CsCl-type CoTi by PBE => volume 13.2 Å³/atom
InBNAs [R3m], 2 GPa by PBEsol => volume 14.4 Å³/atom
InGaAs2 [P3m1] by PBE => volume 26.7 Å³/atom
Pd2In3 [P-3m1] by MS2 => volume 19.6 Å³/atom
cubic CaF2, +3% strain applied along the [001] axis by revPBE+D3(BJ) => volume 14.3 Å³/atom [experiment: unstrained CaF2 (Fm-3m): volume = 13.50 Å³/atom (100 K, diffraction)]
Li6ZnO4 [P42/nmc], +0.5% biaxial strain in the (001) plane by rigid-ion Morse (force field) => volume 9.1 Å³/atom
GeSi2N4 [Cc], -3% strain applied along the [001] axis by MACE-MPA-0 (machine-learned potential) => volume 10.2 Å³/atom
ordered Al2P0.5Sb0.5Bi [Pmm2] by PET-OMat-S (machine-learned potential) => volume 29.0 Å³/atom